tetragonal PtCo2Hf2 (space group P4/mbm, #127); AM05; computed E_gap 0.00 eV
B2 IrAl (space group Pm-3m), at 12 GPa; vdW-DF-cx (remark: without LO-TO splitting); ω_max(Γ) 320 cm-1
monoclinic VMnSe3 (space group P21/m, #11), +1.5% biaxial strain in the (001) plane; HSE; net magnetic moment μ 0.00 μB/atom
tetragonal Ac2MnO4 (space group I4/mmm, #139); HSE; computed E_gap 0.00 eV
trigonal VWSi3C5 (space group P3m1, #156); r²SCAN; ΔHf 0.02 eV/atom
triclinic Al3ZnAsSe4 (space group P1, #1); r²SCAN (remark: doubtful); electron band mass 0.38 m_e
orthorhombic PbH3Cl (space group Cmc21, #36), at 1 GPa; GLLB-SC (remark: doubtful); harmonic mean of the directional hole effective masses 1.531 m_e
COTe (space group R3m), at 1 GPa; HSE06+D3; computed minimum direct band gap 3.828 eV; harmonic mean of the directional hole effective masses 1.317 m_e
TaW4Cr4 (space group I4/mmm), -2% biaxial strain in the (001) plane; HSE; computed E_gap 0.00 eV
RbInBiH (space group P3m1); rev-vdW-DF2; frequency of the lowest Γ-point optical mode (negative values denote imaginary frequencies) 62.98 cm-1
tetragonal InLaMg2Si (space group I4mm, #107); M06-SX; density of states N(E) averaged over approximately EF ± 0.2 eV 0.393 states/eV per atom
B1 TlCl, -1% biaxial strain in the (110) plane; GGA-PBEsol; frequency of the lowest Γ-point optical mode (negative values denote imaginary frequencies) 76.24 cm-1; direction-averaged optical dielectric constant 4.716; mean long-wavelength refractive index 2.172; vs experimental value: unstrained TlCl (Pm-3m): electronic permittivity = 4.76 (293 K), refractive index = 2.247 (at 589 nm)